Compound	Space group	Theory	Result	experimental value
AsC2SbTi4	No. 187	r²SCAN	3d-projected electron count per Ti site in the occupied bands 2.9; normalized first moment of the occupied Ti 3d projected density of states about E_F -2.62 eV; 2p-projected electron count per C site in the occupied bands 3.4; normalized first moment of the occupied C 2p projected density of states about E_F -3.52 eV; 5s-projected electron count per Sb site in the occupied bands 1.6; normalized first moment of the occupied Sb 5s projected density of states about E_F -10.25 eV	-
HgPd5Se	No. 123	r²SCAN	spectral reflectance R(λ) at 450 nm 56 %; spectral reflectance R(λ) at 550 nm 60 %; spectral reflectance R(λ) at 633 nm 62 %; spectral reflectance R(λ) at 650 nm 62 %	-
PdBi3	Im-3	r2SCAN+rVV10	real relative permittivity (n² − k²) at 633 nm -9.5; dielectric loss factor ε″ at 633 nm wavelength 21	-
Rh2CoGa	Fm-3m	r²SCAN	4p-projected electron count per Ga site in the occupied bands 2.3; normalized first moment of the occupied Ga 4p projected density of states about E_F -3.95 eV	-
B2Na2O7Y2	No. 14	r²SCAN	mean atoms-in-molecules (AIM) basin volume for Na 8.4 Å^3; mean atoms-in-molecules (AIM) basin volume for Y 12.0 Å^3; mean atoms-in-molecules (AIM) basin volume for B 1.6 Å^3; mean atoms-in-molecules (AIM) basin volume for O 14.9 Å^3	-
TiAu6Al	C2/m	r²SCAN	computed bandgap energy 0.00 eV	-
CaHfNa2Se4	No. 10	r²SCAN	m_e* 0.58 mₑ	-
C11H6AgNO4	No. 2	r2SCAN+rVV10	volume per atom 9.8 Å3/atom	volume 10.33 Å³/atom (293 K, diffraction)
Ca2Ge3Zn6	No. 189	r²SCAN	principal EFG component V_zz at the Ca site -0.17 ×10²¹ V/m²; Ca quadrupolar asymmetry parameter η_Q 0.00; absolute value of eQV_zz/h at the calcium nucleus 0.169 MHz; highest Ca NQR frequency 0.036 MHz; principal EFG component V_zz at the Ge site -4.27 ×10²¹ V/m²; Ge quadrupolar asymmetry parameter η_Q 0.63	-
Na8O11Sn4	No. 1	r²SCAN	volume per atom 12.6 Å3/atom	-
Er2(C2O4)(HPO3)2·4H2O	No. 2	r²SCAN	first-neighbor distance r(H–O) 0.97 angstrom; first-neighbor distance r(C–O) 1.25 angstrom; first-neighbor distance r(H–P) 1.39 angstrom; first-neighbor distance r(P–O) 1.52 angstrom; first-neighbor distance r(Er–O) 2.26 angstrom	-
AgOSc2Zr	No. 123	r²SCAN	absorption cross section per unit volume of a small sphere in water from 400 to 700 nm 20 μm²/μm³; absorption cross section per unit volume of a small sphere in water from 700 to 1350 nm 5.6 μm²/μm³	-
C20H28CoNa2O26	P-1	r2SCAN+U+rVV10	3d-projected electron count per Co site in the occupied bands 7.2; normalized first moment of the occupied Co 3d projected density of states about the VBM -1.98 eV; 1s-projected electron count per H site in the occupied bands 0.4; normalized first moment of the occupied H 1s projected density of states about the VBM -7.36 eV; 2p-projected electron count per C site in the occupied bands 2.3; normalized first moment of the occupied C 2p projected density of states about the VBM -5.55 eV	-
Au4BiZn	No. 123	r²SCAN	spectral reflectance R(λ) at 450 nm 67 %; spectral reflectance R(λ) at 550 nm 73 %; spectral reflectance R(λ) at 633 nm 79 %; spectral reflectance R(λ) at 650 nm 80 %	-
Ca2Pd6Pt3Sr	No. 166	r²SCAN	Sr 4d projected DOS at the Fermi level (states/eV per Sr atom) 0.22; Ca 3d projected DOS at the Fermi level (states/eV per Ca atom) 0.11; Pd 4d projected DOS at the Fermi level (states/eV per Pd atom) 0.71; Pt 5d projected DOS at the Fermi level (states/eV per Pt atom) 0.79	-
B6Dy2Ni3	No. 65	r²SCAN	bulk modulus 199 GPa	-
PaRb3Sb3Se8	No. 166	r2SCAN+rVV10	saturation magnetization 0.024 T	-
Zn4FeSe5	Cm	r²SCAN	volume per atom 22.8 Å3/atom	-
SnS	P212121	r2SCAN+rVV10	E above hull 24 meV atom⁻¹; cohesive energy per atom 3.77 eV/atom; crystal density 4.94 g/cm^3; formation enthalpy with spin-orbit coupling -0.488 eV/atom	SnS (Pnma): cohesive energy 682 kJ/mol (heats of formation), density 5.08 g/cm³ (288 to 298 K), formation enthalpy -100 kJ/mol, or -0.5182 eV/atom (298 K)
Ba2KO6Tc	No. 14	r²SCAN	E above hull 4 meV atom⁻¹; cohesive energy per atom 5.10 eV/atom; crystal density 5.21 g/cm^3	-
CsNiF3	R-3m	r2SCAN+U	average net Bader charge per Cs atom 0.93 e; average net Bader charge per Ni atom 1.46 e; average net Bader charge per F atom -0.80 e	-
C8H14N2O9	No. 4	r2SCAN+rVV10	mean atoms-in-molecules (AIM) basin volume for C 5.6 Å^3; mean atoms-in-molecules (AIM) basin volume for H 3.5 Å^3; mean atoms-in-molecules (AIM) basin volume for O 16.0 Å^3; mean atoms-in-molecules (AIM) basin volume for N 14.5 Å^3	-
RbLaZnBr6	P-31c	r2SCAN+rVV10	m_h* (ab plane) 6.7 mₑ; hole effective mass along c 22 mₑ	-
PbTcO3	Fd-3m	r²SCAN	site-projected magnetic moment of Tc 1.46 μ_B; site-projected magnetic moment of O 0.08 μ_B	-